| Formula | Space group | System | Functional | Remark | Result | observed |
|---|---|---|---|---|---|---|
| trigonal SnSi3 | P3m1 | - | GFN1-xTB (tight binding) | without LO-TO splitting | highest-frequency Γ mode without LO–TO splitting 448 cm-1 | - |
| CuIn4 | C2/m | at 6 GPa | GGA-PBE | - | calculated bandgap 0.00 eV | - |
| tetragonal Zr2Ni | I4/mcm | at 4 GPa | GGA-PBEsol | - | electronic DOS in a window of about ±0.2 eV centered on the Fermi energy 0.988 states/eV per atom; m.p. 1369 K | Zr2Ni (I4/mcm) at ambient pressure: melting point = 1393 K |
| orthorhombic AuIn3 | Immm | - | r²SCAN+rVV10 | - | electronic DOS in a window of about ±0.2 eV centered on the Fermi energy 0.370 states/eV per atom | - |
| monoclinic HfZr4NbN6 | Cm | - | PET-MAD-S 1.6 (machine-learned potential) | - | Hill-averaged shear modulus G_H 119.5 GPa; E_VRH 302.6 GPa; Poisson's ratio (Hill) 0.267; polycrystalline P-wave velocity 6.684 km s⁻¹; transverse elastic wave velocity in the polycrystal 3.771 km s⁻¹; Debye temperature Θ_D from the average sound velocity 547.5 K | - |
| tetragonal Bi2O2Se | I4/mmm | -0.75% uniaxial strain along [001] | HSEsol | - | calculated E_g^dir 1.994 eV | - |
| h-ScN | P63/mmc | - | GGA-PBEsol | doubtful | static relative permittivity 34.6 | ScN (Fm-3m): static permittivity = 29.5 (film, spectroscopic ellipsometry) |
| tetragonal Sr2HfSnO6 | P4/mmm | - | SCAN | - | calculated bandgap 2.97 eV | - |
| monoclinic Mg6S2SeTe3 | Cm | - | SevenNet-0 (machine-learned potential) | - | minimum optical phonon frequency ω_min at the Γ point (imaginary modes negative) 46.52 cm-1 | - |
| trigonal NbMoS2Se2 | P3m1 | -0.8% biaxial strain in the (0001) plane | GGA-PBE | - | electronic DOS in a window of about ±0.2 eV centered on the Fermi energy 0.464 states/eV per atom | - |
| Pb2TiZrO6 | Amm2 | - | GGA-PBEsol | doubtful | electron effective mass 0.46 mₑ | - |
| InBP2 | R3m | -2.4% biaxial strain in the (0001) plane | LDA | - | electronic DOS in a window of about ±0.2 eV centered on the Fermi energy 0.214 states/eV per atom; average electron speed at the Fermi level 4.740 10⁵ m/s; mean in-plane stress (negative in compression) -2.912 GPa | - |
| cubic SnSiO4 | F-43m | - | SCAN | - | volume 22.1 Å³/atom | - |
| rhombohedral Sc2MnFeO6 | R3 | - | GGA-PBE | - | volume 10.9 Å³/atom | - |
| orthorhombic Si2GeO6 | C222 | - | GGA-PBE | - | calculated bandgap 4.47 eV | - |
| Sb2Te3 | - | 2D form, +3% biaxial strain in its plane | LDA | - | conduction band minimum below the vacuum level 4.95 eV | - |
| Cu4OS | P-43m | +1% uniaxial strain along [111] | GGA-PBE | - | volume 16.3 Å³/atom | - |
| CdZnTe2 | Cm | - | MACE-MPA-0+D3(BJ) (machine-learned potential) | - | volume 31.8 Å³/atom | - |
| LiNbO3-type MnSnO3 | - | +1% biaxial strain in the (0001) plane | GGA-PBEsol | - | magnetization M 0.00 Bohr magnetons per atom | - |
| WMo3 | P4/mmm | -0.75% biaxial strain in the (001) plane | GGA-PBEsol | - | electronic DOS in a window of about ±0.2 eV centered on the Fermi energy 0.560 states/eV per atom; average electron speed at the Fermi level 5.111 10⁵ m/s; E_strained − E_unstrained 3.144 meV atom⁻¹; mean in-plane stress (negative in compression) -4.278 GPa | - |
| cubic Al3ScN4 | P-43m | +1.6% uniaxial strain along [110], other dimensions held | PET-MAD-S 1.6+D3(BJ) (machine-learned potential) | - | E_strained − E_unstrained 2.908 meV atom⁻¹; applied uniaxial stress (σ > 0 for tension) 5.147 GPa | - |
| Zn4S3Se | P3m1 | +1.5% biaxial strain in the (0001) plane | WC | - | volume 20.3 Å³/atom | - |
| Zn2PBr | P-6m2 | - | GGA-PBEsol | - | volume 21.5 Å³/atom | - |
| GaSc3SeTe5 | - | 2D form | r²SCAN | doubtful | density of states at the Fermi level 0.130 states/eV per atom | - |